Relaxed structures from a DFT study of interstitial Cl in ZrSiO4 (I41/amd)

They can include metastable forms and reference structures, such as a clean host or a free molecule. Learned potentials proposed many of the starting structures, and made any amorphous part.

A periodic cell (ClO168Si42Zr42, charge -3), relaxed in r2SCAN:
253
Lattice="-13.2452 0 5.988 -6.6226 -13.2452 0 3.3113 3.3113 14.9701" pbc="T T T"
O -4.515 -8.244 0.295
Si -3.31 -4.96 0.749
O -6.602 -10.39 1.197
O -7.203 -12.817 1.281
O -9.975 -12.797 1.827
O -3.299 -6.179 1.821
O -3.328 -3.748 1.829
Si -6.62 -4.979 2.24
Zr -3.307 -1.648 2.235
Si -6.725 -11.628 2.258
O -7.832 -8.288 2.674
O -5.394 -8.264 2.662
O -1.264 -1.757 2.713
O -5.405 -1.656 2.674
O -12.026 -11.579 3.319
O -7.839 -4.991 3.31
O -5.404 -4.974 3.317
O -7.87 -11.465 3.408
Si -6.607 -8.277 3.739
Zr -9.929 -4.976 3.727
Zr -3.311 -4.96 3.741
Si -6.625 -1.65 3.747
Zr -9.941 -11.588 3.76
O -9.814 -2.907 4.075
O -9.941 -9.498 4.172
O -9.914 -7.067 4.161
O -3.306 -7.045 4.177
O -3.343 -2.882 4.181
O -3.312 -0.434 4.176
O -13.237 -9.487 4.804
O -6.581 -9.485 4.823
O -6.616 -7.055 4.812
O -13.235 -7.049 4.811
O -6.634 -2.877 4.808
O -0.04 -0.454 4.812
O -6.614 -0.435 4.823
Zr -13.255 -11.59 5.241
Zr -6.611 -11.593 5.224
Si -9.927 -8.279 5.24
Zr -6.625 -4.961 5.238
Si -9.975 -1.761 5.224
Si -3.328 -1.658 5.243
Zr -13.238 -4.955 5.253
O -17.619 -11.023 5.509
O -15.3 -11.592 5.639
O -11.147 -11.577 5.672
O -8.706 -11.59 5.692
O -11.138 -5.012 5.656
O -8.709 -4.964 5.66
O -4.532 -4.97 5.671
O -2.089 -4.964 5.671
O -11.163 -2.236 6.204
O -15.326 -8.272 6.309
O -11.145 -8.28 6.312
O -8.703 -8.283 6.306
O -4.518 -8.262 6.32
O -4.543 -1.653 6.32
O -2.105 -1.665 6.314
O -8.738 -1.639 6.285
Si -16.53 -11.559 6.737
Si -9.931 -11.584 6.746
Zr -13.241 -8.282 6.733
Zr -6.611 -8.278 6.732
Si -9.926 -4.96 6.743
Si -3.31 -4.966 6.74
Zr -13.266 -1.673 6.735
Zr -6.65 -1.639 6.749
Cl -11.436 0.154 6.733
O -13.28 -3.8 7.148
O -13.24 -10.364 7.164
O -6.62 -10.363 7.16
O -13.245 -6.219 7.176
O -6.618 -6.187 7.16
O -6.619 -3.75 7.157
O -6.592 0.446 7.19
O 0 0.437 7.158
O -9.926 -10.363 7.816
O -16.561 -10.329 7.835
O -9.93 -6.204 7.796
O -3.303 -6.187 7.811
O -3.307 -3.749 7.813
O -3.306 0.441 7.814
O -9.857 -3.788 7.858
O -9.372 0.596 7.964
Si -6.621 -11.586 8.224
Zr -16.551 -8.283 8.234
Zr -9.926 -8.269 8.24
Zr -3.301 -8.28 8.238
Si -13.251 -4.988 8.236
Si -6.615 -4.965 8.232
Zr -3.314 -1.651 8.232
Zr -9.931 -1.59 8.179
Si -13.227 -11.571 8.253
O -7.808 -1.676 8.647
O -14.452 -8.282 8.673
O -12.012 -8.283 8.666
O -7.833 -8.274 8.656
O -5.395 -8.273 8.657
O -12.051 -1.701 8.671
O -5.38 -1.657 8.672
O -1.217 -1.647 8.653
O -18.69 -11.68 9.279
O -11.981 -11.587 9.301
O -14.466 -4.978 9.317
O -12.03 -4.979 9.309
O -7.818 -4.984 9.32
O -5.388 -4.962 9.297
O -1.216 1.659 9.298
O 1.221 1.657 9.291
O -14.364 -11.443 9.408
Zr -16.502 -11.589 9.703
Zr -9.925 -11.584 9.736
Si -13.231 -8.274 9.738
Si -6.615 -8.275 9.73
Zr -3.302 -4.971 9.735
Zr -9.926 -4.941 9.717
Si -13.262 -1.684 9.73
Si -6.612 -1.65 9.728
Si 0.002 -1.643 9.724
O -16.554 -9.485 10.165
O -9.922 -9.493 10.166
O -9.923 -7.053 10.155
O -3.3 -7.065 10.156
O -9.949 -2.89 10.178
O -3.299 -2.873 10.158
O -9.961 -0.428 10.168
O -3.299 -0.431 10.158
O -13.198 -9.471 10.837
O -6.624 -9.501 10.79
O -6.612 -7.055 10.797
O -13.24 -7.05 10.806
O -13.247 -2.885 10.83
O -6.613 -2.867 10.807
O -6.619 -0.427 10.8
O 0.001 -0.423 10.793
Zr -13.229 -11.57 11.239
Si -16.547 -8.27 11.231
Si -9.921 -8.267 11.231
Si -3.311 -8.29 11.233
Zr -13.239 -4.964 11.232
Zr -6.618 -4.965 11.224
Si -9.948 -1.655 11.217
Si -3.306 -1.651 11.227
Zr 0.001 1.667 11.22
O -4.52 -4.956 11.643
O 2.078 1.659 11.622
O -17.782 -11.587 11.652
O -15.327 -11.587 11.666
O -11.157 -4.97 11.663
O -8.709 -4.958 11.653
O -2.08 -4.963 11.653
O -4.521 1.661 11.658
O -2.089 1.66 11.656
O -15.326 -8.272 12.303
O -11.142 -8.262 12.305
O -8.704 -8.268 12.303
O -4.546 -8.29 12.271
O -11.159 -1.654 12.307
O -8.722 -1.646 12.293
O -4.53 -1.646 12.292
O -2.087 -1.645 12.298
Si -16.562 -11.588 12.715
Zr -13.231 -8.273 12.733
Zr -6.594 -8.269 12.735
Si -9.929 -4.962 12.721
Si -3.304 -4.953 12.724
Zr -13.251 -1.654 12.719
Zr -6.626 -1.649 12.716
Zr 0.007 -1.642 12.722
Si -3.306 1.661 12.731
O -6.636 -10.369 13.148
O -6.634 -6.164 13.13
O -0.017 0.444 13.139
O -13.238 -10.367 13.161
O -13.242 -6.185 13.155
O -13.245 -3.744 13.158
O -6.612 -3.736 13.15
O -6.622 0.437 13.157
O -16.56 -10.367 13.789
O -9.939 -10.362 13.796
O -9.925 -6.178 13.797
O -3.328 -6.15 13.805
O -9.927 -3.741 13.793
O -3.31 -3.721 13.781
O -9.936 0.441 13.794
O -3.316 0.441 13.798
Zr -9.922 -8.271 14.22
Si -13.24 -4.964 14.223
Si -6.611 -4.96 14.217
Zr -3.309 -1.654 14.222
Zr -9.934 -1.648 14.212
Si -6.626 1.655 14.229
Si -0.026 1.656 14.22
Zr -3.246 -8.273 14.273
O -14.456 -8.283 14.648
O -5.44 -8.201 14.594
O -12.022 -1.65 14.645
O -7.844 -1.664 14.633
O -5.404 -1.66 14.635
O -12.021 -8.274 14.65
O -7.855 -8.274 14.658
O -1.221 -1.637 14.651
O -14.459 -4.964 15.291
O -12.015 -4.96 15.286
O -7.832 -4.965 15.289
O -5.397 -4.965 15.294
O 1.163 1.624 15.308
O -7.85 1.659 15.293
O -5.405 1.656 15.295
O -1.256 1.658 15.282
Si -13.24 -8.284 15.729
Si -6.611 -8.273 15.711
Zr -9.918 -4.958 15.714
Zr -3.286 -4.992 15.703
Si -6.624 -1.661 15.705
Zr -9.938 1.657 15.716
Zr -3.319 1.662 15.727
O -16.554 -9.501 16.132
O -9.931 -9.488 16.14
O -9.929 -7.049 16.145
O -9.915 -2.869 16.132
O -3.306 -2.882 16.134
O -9.94 -0.438 16.134
O -3.319 -0.438 16.149
O -13.241 -9.505 16.79
O -6.613 -7.055 16.792
O -13.244 -7.048 16.778
O -13.247 -2.861 16.782
O -6.618 -2.88 16.779
O -6.629 -0.438 16.761
Si -9.933 -8.271 17.216
Zr -6.603 -4.976 17.213
Zr -13.22 -4.947 17.207
Si -9.931 -1.654 17.211
Zr -6.632 1.665 17.227
O -8.691 -4.961 17.64
O -11.116 -4.92 17.609
O -8.735 1.619 17.639
O -4.525 1.688 17.635
O -15.33 -8.304 18.272
O -11.15 -8.276 18.281
O -11.156 -1.673 18.271
O -8.709 -1.649 18.279
Zr -13.248 -8.223 18.741
Si -9.917 -4.953 18.706
Si -9.965 1.644 18.71
O -13.094 -6.084 19.036
O -13.246 -3.702 19.14
O -6.716 2.831 19.162
O -10.035 0.397 19.741
O -9.984 2.854 19.769
Si -13.22 -4.946 20.19
O -12.031 -1.657 20.629

A periodic cell (ClO168Si42Zr42, charge -2, atomic moments summing to 0.7 μB), relaxed in r2SCAN:
253
Lattice="-13.2452 0 5.988 -6.6226 -13.2452 0 3.3113 3.3113 14.9701" pbc="T T T"
O -4.515 -8.244 0.297
Si -3.313 -4.96 0.748
O -6.589 -10.392 1.19
O -7.198 -12.815 1.28
O -9.972 -12.799 1.827
O -3.305 -6.178 1.82
O -3.331 -3.75 1.83
Si -6.619 -4.976 2.241
Zr -3.312 -1.65 2.241
Si -6.724 -11.622 2.259
O -7.825 -8.292 2.671
O -5.39 -8.261 2.662
O -1.263 -1.755 2.708
O -5.407 -1.656 2.675
O -12.025 -11.578 3.321
O -7.838 -4.989 3.311
O -5.404 -4.968 3.32
O -7.868 -11.458 3.406
Si -6.604 -8.275 3.741
Zr -9.928 -4.98 3.726
Zr -3.312 -4.959 3.743
Si -6.627 -1.647 3.747
Zr -9.942 -11.586 3.761
O -9.809 -2.906 4.078
O -9.939 -9.498 4.173
O -9.909 -7.068 4.159
O -3.304 -7.042 4.176
O -3.343 -2.88 4.182
O -3.311 -0.433 4.175
O -13.238 -9.489 4.804
O -6.574 -9.483 4.825
O -13.236 -7.054 4.813
O -6.615 -7.053 4.813
O -6.641 -2.871 4.814
O -0.037 -0.452 4.808
O -6.613 -0.432 4.826
Zr -13.245 -11.586 5.24
Zr -6.614 -11.59 5.228
Si -9.924 -8.278 5.241
Zr -13.241 -4.96 5.247
Zr -6.625 -4.96 5.24
Si -9.971 -1.761 5.224
Si -3.327 -1.654 5.244
O -17.613 -11.032 5.514
O -15.297 -11.606 5.64
O -11.147 -11.582 5.676
O -8.708 -11.593 5.692
O -11.143 -5.01 5.656
O -8.709 -4.963 5.658
O -4.532 -4.968 5.672
O -2.088 -4.961 5.672
O -11.164 -2.231 6.205
O -15.323 -8.271 6.315
O -11.144 -8.278 6.312
O -8.701 -8.283 6.309
O -4.516 -8.258 6.323
O -2.105 -1.661 6.315
O -8.741 -1.626 6.294
O -4.543 -1.649 6.32
Si -16.521 -11.551 6.738
Si -9.929 -11.586 6.75
Zr -13.235 -8.277 6.734
Zr -6.61 -8.274 6.734
Si -9.927 -4.961 6.739
Si -3.309 -4.964 6.741
Zr -13.272 -1.678 6.736
Cl -11.436 0.154 6.735
Zr -6.646 -1.639 6.751
O -13.288 -3.792 7.145
O -13.239 -10.362 7.16
O -6.618 -10.361 7.161
O -13.245 -6.211 7.175
O -6.617 -6.182 7.162
O -6.617 -3.744 7.159
O -6.591 0.446 7.192
O 0.003 0.436 7.158
O -9.926 -10.363 7.819
O -16.574 -10.327 7.836
O -9.93 -6.2 7.797
O -3.302 -6.183 7.815
O -3.308 -3.745 7.813
O -3.307 0.438 7.818
O -9.86 -3.785 7.854
O -9.38 0.602 7.96
Si -6.621 -11.585 8.223
Zr -16.548 -8.272 8.236
Zr -9.924 -8.268 8.236
Zr -3.299 -8.275 8.239
Si -13.253 -4.981 8.236
Si -6.613 -4.961 8.233
Zr -3.315 -1.651 8.232
Zr -9.934 -1.604 8.186
Si -13.226 -11.568 8.251
O -7.818 -1.676 8.649
O -14.452 -8.281 8.672
O -12.013 -8.282 8.665
O -7.831 -8.272 8.658
O -5.393 -8.272 8.66
O -12.056 -1.714 8.663
O -5.386 -1.656 8.671
O -1.219 -1.645 8.653
O -18.689 -11.677 9.278
O -11.982 -11.583 9.302
O -14.466 -4.974 9.317
O -12.029 -4.969 9.305
O -7.819 -4.98 9.319
O -5.388 -4.96 9.3
O -1.214 1.661 9.3
O 1.222 1.661 9.291
O -14.365 -11.438 9.405
Zr -16.502 -11.581 9.709
Zr -9.923 -11.582 9.736
Si -13.23 -8.271 9.739
Si -6.614 -8.273 9.732
Zr -3.299 -4.968 9.736
Zr -9.925 -4.943 9.716
Si -13.264 -1.686 9.73
Si -6.617 -1.652 9.729
Si 0 -1.642 9.724
O -16.552 -9.48 10.167
O -9.92 -9.49 10.165
O -9.923 -7.051 10.153
O -3.294 -7.063 10.16
O -9.946 -2.88 10.171
O -3.299 -2.872 10.158
O -9.968 -0.426 10.156
O -3.301 -0.43 10.157
O -13.196 -9.466 10.839
O -6.622 -9.497 10.795
O -6.609 -7.052 10.8
O -13.237 -7.047 10.806
O -13.246 -2.884 10.832
O -6.616 -2.867 10.809
O -6.623 -0.425 10.796
O 0.001 -0.421 10.792
Zr -13.226 -11.567 11.242
Si -16.545 -8.263 11.234
Si -9.918 -8.264 11.231
Si -3.303 -8.288 11.235
Zr -13.24 -4.964 11.231
Zr -6.617 -4.964 11.225
Si -3.306 -1.65 11.227
Si -9.948 -1.648 11.216
Zr -0.001 1.668 11.223
O -4.519 -4.957 11.642
O 2.078 1.661 11.621
O -17.782 -11.584 11.653
O -15.326 -11.587 11.664
O -11.154 -4.967 11.658
O -8.707 -4.956 11.65
O -2.078 -4.966 11.657
O -4.519 1.661 11.656
O -2.088 1.661 11.658
O -15.322 -8.267 12.304
O -11.138 -8.26 12.306
O -8.702 -8.267 12.304
O -4.536 -8.286 12.279
O -11.16 -1.648 12.304
O -8.721 -1.639 12.289
O -4.53 -1.645 12.293
O -2.089 -1.644 12.3
Si -16.56 -11.584 12.716
Zr -13.228 -8.269 12.735
Zr -6.596 -8.267 12.736
Si -9.927 -4.96 12.719
Si -3.305 -4.957 12.725
Zr -13.253 -1.652 12.72
Zr -6.625 -1.647 12.715
Zr 0.004 -1.641 12.721
Si -3.305 1.661 12.732
O -6.629 -6.164 13.132
O -6.61 -3.735 13.149
O -0.016 0.444 13.139
O -13.239 -10.363 13.162
O -6.629 -10.368 13.152
O -13.239 -6.181 13.154
O -13.243 -3.742 13.158
O -6.62 0.437 13.156
O -16.556 -10.363 13.79
O -9.937 -10.362 13.797
O -9.923 -6.176 13.796
O -3.329 -6.158 13.805
O -9.926 -3.739 13.789
O -3.307 -3.726 13.784
O -9.936 0.443 13.794
O -3.315 0.44 13.799
Zr -9.918 -8.27 14.223
Si -13.239 -4.961 14.225
Si -6.607 -4.959 14.218
Zr -3.309 -1.653 14.222
Zr -9.934 -1.647 14.21
Si -6.624 1.657 14.229
Si -0.02 1.655 14.222
Zr -3.259 -8.273 14.266
O -14.454 -8.279 14.649
O -5.436 -8.202 14.599
O -7.842 -1.663 14.629
O -5.402 -1.66 14.635
O -12.024 -1.65 14.644
O -1.224 -1.636 14.649
O -12.017 -8.273 14.652
O -7.85 -8.274 14.658
O -14.459 -4.961 15.292
O -12.012 -4.958 15.287
O -7.828 -4.963 15.289
O -5.391 -4.961 15.293
O 1.17 1.617 15.312
O -7.848 1.66 15.292
O -5.403 1.658 15.296
O -1.25 1.66 15.284
Si -13.237 -8.28 15.728
Si -6.611 -8.273 15.715
Zr -9.915 -4.956 15.711
Zr -3.286 -4.985 15.704
Si -6.623 -1.66 15.704
Zr -9.935 1.657 15.715
Zr -3.319 1.663 15.728
O -16.548 -9.499 16.134
O -9.927 -9.488 16.14
O -9.926 -7.047 16.145
O -9.913 -2.867 16.129
O -3.304 -2.88 16.135
O -9.939 -0.436 16.134
O -3.32 -0.436 16.148
O -13.24 -9.504 16.789
O -6.611 -7.055 16.795
O -13.242 -7.046 16.781
O -13.248 -2.859 16.783
O -6.619 -2.88 16.778
O -6.632 -0.438 16.761
Si -9.928 -8.27 17.214
Zr -6.601 -4.975 17.214
Zr -13.218 -4.944 17.206
Si -9.931 -1.653 17.21
Zr -6.63 1.664 17.224
O -8.69 -4.961 17.638
O -11.113 -4.919 17.607
O -8.735 1.622 17.644
O -4.526 1.694 17.635
O -15.328 -8.309 18.284
O -11.144 -8.276 18.281
O -11.157 -1.673 18.27
O -8.71 -1.648 18.28
Zr -13.24 -8.223 18.735
Si -9.915 -4.955 18.705
Si -9.968 1.642 18.709
O -13.088 -6.086 19.041
O -13.243 -3.704 19.141
O -6.714 2.832 19.165
O -10.036 0.399 19.745
O -9.996 2.85 19.777
Si -13.218 -4.945 20.194
O -12.034 -1.659 20.628

A periodic cell (ClO64Si16Zr16, charge -1), relaxed in r2SCAN with forces of up to 0.22 eV/Å left:
97
Lattice="6.6226 -6.6226 5.988 6.6226 6.6226 5.988 -6.6226 -6.6226 5.988" pbc="T T T"
O 1.226 -1.658 2.666
O -1.211 -1.613 2.66
Si 0.001 -1.636 3.731
Zr 3.312 1.646 3.73
O 3.415 -2.833 4.104
O 3.315 -0.427 4.151
O -0.054 -2.843 4.811
O 0.034 -0.419 4.803
Zr 0.021 -4.935 5.237
Si 3.341 -1.651 5.221
O -4.529 -4.968 5.654
O 4.508 -4.967 5.658
O -2.088 -4.941 5.653
O 2.096 1.638 5.686
O 4.535 1.659 5.652
O 2.095 -4.298 5.779
O 2.128 -1.605 6.3
O 4.564 -1.647 6.282
Si -3.306 -4.965 6.722
Si 3.288 -4.831 6.74
Zr 0.038 -1.675 6.709
Zr 6.65 -1.64 6.74
Si 3.33 1.654 6.741
Zr 6.634 4.985 6.717
O 6.628 -6.175 7.14
O -0.069 -3.765 7.142
O 6.594 2.902 7.122
O 0.029 -6.196 7.154
O 6.645 -3.745 7.152
O 6.636 0.468 7.169
O 3.213 -6.13 7.746
O -3.299 -6.191 7.786
O -3.31 -3.753 7.796
O 3.347 0.429 7.807
O 3.461 -3.71 7.9
O 3.397 2.833 7.856
Zr -3.298 -8.284 8.221
Zr 3.319 -8.294 8.205
Si -0.006 -4.971 8.221
Si 6.631 -4.964 8.224
Zr 3.334 -1.639 8.233
Si 6.629 1.711 8.222
O -1.103 -1.792 8.534
O -1.19 -8.259 8.643
O 1.23 -8.269 8.649
O 5.41 -1.725 8.584
O 1.278 -1.668 8.657
O 7.841 -1.585 8.697
O -1.218 -4.994 9.3
O 5.422 -4.991 9.307
O 7.852 -4.977 9.294
O 1.22 -4.917 9.288
O 5.423 1.686 9.304
O 7.85 1.84 9.269
Si 0.018 -8.267 9.727
Zr 3.322 -4.957 9.723
Si 0.027 -1.662 9.695
Si 6.561 -1.654 9.72
Zr 3.343 1.658 9.732
Zr 9.976 1.678 9.729
O 10.583 -0.645 9.998
O 3.302 -7.041 10.132
O 9.901 -2.926 10.132
O 3.315 -9.485 10.152
O 3.337 -2.877 10.182
O 3.328 -0.437 10.164
O 0.022 -9.491 10.795
O 0.021 -7.044 10.796
O -0.012 -2.864 10.787
O 6.655 -2.884 10.786
O 6.179 -0.488 10.782
O 0.045 -0.429 10.759
Cl 8.582 0.031 11.03
Zr 0.006 -11.587 11.214
Si 3.314 -8.256 11.213
Zr 0.003 -4.952 11.214
Zr 6.632 -4.973 11.23
Si 3.328 -1.654 11.239
Si 10.006 -1.696 11.2
O 2.091 -4.957 11.649
O 4.536 -4.996 11.655
O 2.099 -8.264 12.291
O 4.54 -8.235 12.277
O 4.514 -1.719 12.349
O 11.18 -1.652 12.334
O 2.091 -1.642 12.29
O 8.814 -2.026 12.381
Si 3.31 -4.974 12.724
Zr 6.622 -1.684 12.717
O 6.607 -3.756 13.14
O 6.63 -6.198 13.157
O 3.28 -6.179 13.815
O 3.331 -3.75 13.785
Zr 3.4 -8.29 14.218
Si 6.642 -4.97 14.215
O 7.868 -4.956 15.275
O 5.433 -4.933 15.294

A periodic cell (ClO168Si42Zr42, charge -1), relaxed in r2SCAN with forces of up to 0.12 eV/Å left:
253
Lattice="-13.2452 0 5.988 -6.6226 -13.2452 0 3.3113 3.3113 14.9701" pbc="T T T"
O -4.52 -8.276 0.317
Si -3.289 -4.984 0.73
O -6.613 -12.817 1.178
O -6.62 -10.379 1.178
O -9.931 -12.812 1.823
O -3.305 -6.188 1.825
O -3.276 -3.752 1.796
Si -6.621 -11.598 2.25
Si -6.549 -5.01 2.229
Zr -3.326 -1.667 2.241
O -7.835 -8.303 2.694
O -5.393 -8.283 2.67
O -5.445 -1.651 2.666
O -1.229 -1.653 2.671
O -12.02 -11.588 3.322
O -7.842 -11.602 3.319
O -7.738 -5.331 3.41
O -5.37 -4.982 3.362
Zr -9.933 -11.592 3.745
Zr -9.932 -4.99 3.735
Zr -3.295 -4.966 3.742
Si -6.605 -8.291 3.755
Si -6.66 -1.518 3.758
O -9.924 -9.504 4.171
O -9.954 -7.067 4.172
O -3.303 -7.058 4.171
O -9.922 -2.869 4.164
O -3.311 -2.875 4.156
O -3.332 -0.44 4.171
O -13.223 -9.483 4.822
O -6.612 -9.524 4.814
O -13.246 -7.062 4.826
O -6.717 -2.815 4.767
O -0.004 -0.436 4.817
O -6.536 -7.115 4.875
O -6.465 -0.392 4.917
Zr -6.621 -11.593 5.244
Si -9.928 -8.286 5.243
Zr -13.228 -4.968 5.237
Zr -6.613 -4.983 5.216
Si -9.952 -1.652 5.244
Si -3.315 -1.663 5.24
Zr -13.235 -11.566 5.259
O -17.777 -11.569 5.675
O -15.332 -11.604 5.669
O -11.144 -11.562 5.674
O -8.709 -11.597 5.669
O -11.132 -4.966 5.661
O -8.705 -4.955 5.657
O -4.513 -4.955 5.671
O -2.075 -4.963 5.666
O -15.33 -8.278 6.315
O -11.142 -8.283 6.321
O -8.704 -8.277 6.309
O -4.509 -8.297 6.329
O -11.157 -1.686 6.332
O -4.518 -1.696 6.329
O -2.088 -1.653 6.304
O -8.721 -1.61 6.306
Si -16.553 -11.586 6.739
Si -9.926 -11.585 6.744
Zr -13.237 -8.267 6.737
Zr -6.604 -8.279 6.743
Si -9.915 -4.96 6.734
Si -3.296 -4.964 6.739
Zr -13.246 -1.659 6.741
Zr -6.62 -1.645 6.737
O -6.619 -3.734 7.149
O -13.245 -10.355 7.173
O -6.621 -10.373 7.166
O -13.219 -6.184 7.167
O -6.616 -6.181 7.165
O -13.222 -3.742 7.167
O -6.626 0.449 7.197
O 0.003 0.436 7.168
O -16.543 -10.365 7.812
O -9.919 -10.367 7.818
O -9.917 -6.181 7.807
O -3.299 -6.186 7.809
O -9.917 -3.743 7.809
O -3.287 -3.749 7.817
O -9.94 0.444 7.815
O -3.315 0.437 7.811
Zr -16.551 -8.276 8.234
Zr -9.922 -8.275 8.236
Zr -3.302 -8.279 8.235
Si -13.226 -4.962 8.235
Si -6.612 -4.951 8.223
Zr -3.314 -1.658 8.238
Zr -9.935 -1.649 8.233
Si 0.004 1.656 8.24
Si -13.244 -11.572 8.25
O -14.458 -8.263 8.657
O -12.014 -8.267 8.659
O -7.837 -8.274 8.662
O -5.396 -8.275 8.663
O -12.029 -1.65 8.665
O -1.222 -1.651 8.655
O -7.846 -1.647 8.665
O -5.403 -1.649 8.665
O -18.645 -11.592 9.309
O -14.465 -11.567 9.319
O -12.021 -11.565 9.318
O -14.446 -4.967 9.306
O -12.008 -4.96 9.308
O -7.829 -4.953 9.303
O -5.391 -4.951 9.298
O -1.218 1.656 9.311
O 1.224 1.66 9.31
Zr -16.557 -11.586 9.735
Si -13.237 -8.265 9.726
Si -6.617 -8.274 9.733
Zr -9.918 -4.962 9.727
Zr -3.298 -4.964 9.729
Si -13.252 -1.653 9.729
Si -0.001 -1.651 9.726
Si -6.624 -1.643 9.736
Zr -3.309 1.656 9.741
O -9.942 -0.43 10.148
O -16.553 -9.496 10.157
O -9.925 -9.495 10.161
O -9.925 -7.055 10.155
O -3.305 -7.055 10.154
O -9.937 -2.872 10.15
O -3.311 -2.872 10.161
O -3.32 -0.434 10.156
O -13.237 -9.484 10.794
O -6.623 -9.496 10.803
O -6.613 -7.052 10.801
O -13.234 -7.046 10.8
O -13.246 -2.873 10.8
O -6.618 -2.864 10.806
O -6.62 -0.42 10.807
O 0.004 -0.431 10.794
Zr -13.248 -11.575 11.236
Si -16.546 -8.277 11.231
Si -9.925 -8.273 11.23
Si -3.307 -8.272 11.229
Zr -13.232 -4.96 11.226
Zr -6.607 -4.955 11.223
Si -3.315 -1.651 11.235
Si -9.933 -1.649 11.22
Zr 0.002 1.652 11.23
O -11.141 -4.966 11.648
O -8.702 -4.959 11.65
O -4.516 -4.976 11.642
O -17.776 -11.594 11.657
O -15.342 -11.589 11.651
O -2.078 -4.972 11.65
O -2.094 1.632 11.664
O -4.532 1.664 11.662
O 2.09 1.656 11.659
O -15.322 -8.268 12.295
O -11.146 -8.271 12.299
O -8.703 -8.268 12.297
O -4.529 -8.28 12.299
O -11.155 -1.651 12.291
O -8.712 -1.641 12.281
O -4.531 -1.647 12.306
O -2.083 -1.645 12.291
Zr -13.236 -8.261 12.718
Zr -6.614 -8.272 12.724
Si -9.923 -4.964 12.72
Si -3.3 -4.977 12.719
Zr -13.247 -1.652 12.723
Zr 0.031 -1.677 12.707
Zr -6.608 -1.639 12.738
Si -3.315 1.65 12.74
Si -9.933 1.657 12.729
O -6.613 -10.37 13.143
O -13.281 -10.34 13.111
O -13.23 -6.174 13.147
O -6.61 -6.182 13.144
O -13.235 -3.739 13.147
O -6.584 -3.748 13.141
O -0.002 0.429 13.159
O -6.623 0.47 13.173
O -16.557 -10.367 13.797
O -9.904 -10.358 13.788
O -9.919 -6.18 13.794
O -3.31 -6.196 13.793
O -3.303 -3.762 13.789
O -9.937 -3.744 13.788
O -9.927 0.436 13.799
O -3.344 0.447 13.834
Zr -9.919 -8.269 14.222
Zr -3.302 -8.279 14.225
Si -13.233 -4.957 14.222
Si -6.607 -4.963 14.217
Zr -9.939 -1.656 14.209
Zr -3.237 -1.676 14.238
Si -6.63 1.718 14.22
Si 0.011 1.659 14.218
O -1.105 -1.828 14.534
O -14.459 -8.258 14.636
O -7.82 -8.258 14.633
O -7.861 -1.753 14.578
O -12.03 -1.656 14.639
O -12.021 -8.276 14.652
O -5.391 -8.283 14.651
O -5.429 -1.592 14.683
O -14.454 -4.961 15.29
O -12.012 -4.958 15.291
O -7.829 -4.954 15.288
O -5.394 -4.986 15.298
O -7.852 1.715 15.286
O -1.202 1.693 15.295
O 1.228 1.655 15.292
O -5.413 1.86 15.271
Si -13.248 -8.263 15.718
Si -6.613 -8.279 15.721
Zr -9.92 -4.962 15.715
Zr -3.307 -4.98 15.716
Si -6.703 -1.652 15.714
Zr -9.923 1.654 15.726
Zr -3.284 1.685 15.732
O -2.661 -0.654 15.999
O -16.555 -9.49 16.143
O -9.855 -9.448 16.096
O -9.924 -7.04 16.145
O -9.918 -2.874 16.137
O -3.352 -2.932 16.131
O -9.938 -0.44 16.142
O -13.307 -9.457 16.813
O -6.619 -7.06 16.794
O -13.236 -7.04 16.784
O -13.241 -2.876 16.779
O -6.591 -2.876 16.789
O -7.093 -0.478 16.763
Cl -4.682 0.036 17.008
Si -9.927 -8.266 17.217
Zr -13.226 -4.969 17.212
Zr -6.603 -4.965 17.218
Si -9.914 -1.659 17.216
Zr -6.615 1.696 17.227
O -11.133 -4.966 17.635
O -8.698 -4.961 17.64
O -8.722 1.686 17.633
O -4.561 2.325 17.796
O -15.342 -8.257 18.298
O -11.144 -8.212 18.294
O -8.732 -1.728 18.333
O -11.142 -1.65 18.278
Zr -13.241 -8.28 18.713
Si -9.918 -4.96 18.712
Si -9.93 1.663 18.713
O -13.24 -6.199 19.141
O -13.19 -3.78 19.104
O -6.744 2.894 19.169
O -9.918 0.439 19.78
O -9.935 2.877 19.792
Si -13.232 -4.974 20.204
O -11.973 -1.65 20.647
